compound; space group; case; functional; result; observed
hexagonal yttrium disilicide; -; -; PET-OMAD-S (machine-learned potential); atomic volume 18.6 Å^3/atom; volume 17.71 Å³/atom (diffraction)
antifluorite sodium selenide; Fm-3m; -; GGA-PBEsol; "lowest q = 0 optical phonon frequency ν_opt (minus sign if imaginary) 157.7 cm-1; mean phonon thermal conductivity κph at a temperature of 300 K 4.169 W/(m K); mean κ_lat of the monoisotopic crystal at room temperature 4.214 W/(m K)"; -
Cd2STe; P-4m2; -; PBEsol on HSE06 bands + SOC; "spherically averaged electron mobility μn (300 K) 674.6 cm² V⁻¹ s⁻¹; mobility of electrons within the basal plane at room temperature 675.0 cm² V⁻¹ s⁻¹; c-axis electron mobility at room temperature 673.6 cm² V⁻¹ s⁻¹; orientation-averaged mobility of holes at room temperature 114.4 cm² V⁻¹ s⁻¹; in-plane (ab) hole mobility at room temperature 142.1 cm² V⁻¹ s⁻¹; μh along c at room temperature 59.08 cm² V⁻¹ s⁻¹"; -
dolomite CaMgC2O6; -; -; RPBE; atomic volume 11.5 Å^3/atom; volume 10.69 Å³/atom (diffraction)
T2-MgAl2C2; -; -; GGA-PBEsol; θD^el 826.1 K; -
CdS; P63mc; on the lattice of CdSe; LDA; harmonic mean of the directional hole effective masses 0.258 m_0; unstrained CdS (wurtzite, P63mc): hole mass 0.8 m_e
half-Heusler HfPtGe; -; -; GGA-PBEsol; "unit cell dimension a 6.113 angstrom; density ρ 12.98 g cm⁻³; average nearest-neighbor distance 2.647 angstrom; distance from platinum to the closest atom in its first coordination shell 2.647 angstrom; maximum first-shell bond length around platinum 2.647 angstrom"; -
BaHgO2; R-3m; biaxial ε∥ = -1%, (0001) plane; GGA-PBEsol; "vt (polycrystal) 1.314 km s⁻¹; θD^el 155.5 K"; -
beta-cristobalite silica; I-42d; pressure: 4 GPa; PET-OMat-S (machine-learned potential); atomic volume 13.5 Å^3/atom; SiO2 (P3221) at ambient pressure: volume 12.55 Å³/atom (diffraction)
A15 W3Si; -; -; GGA-PBEsol; "density ρ 16.32 g cm⁻³; average nearest-neighbor distance 2.524 angstrom; unit cell dimension a 4.904 angstrom; W-site bond length averaged over the 14 nearest neighbours 2.850 angstrom"; density 16.2 g/cm³ (X-ray), a = 4.91 Å (A15)
HfNiGe; F-43m; -; PET-OMAD-S (machine-learned potential); "Hill shear modulus 72.98 GPa; modulus of elasticity (Hill average) 187.7 GPa; elastic stiffness coefficient c11 246.1 GPa; elastic stiffness coefficient c12 96.37 GPa; elastic stiffness coefficient c44 71.77 GPa; highest Γ-point phonon frequency of the simulation cell 246.1 cm-1"; -
RuAlN2; P-4m2; -; r²SCAN; net magnetization 0.16 μB/atom; -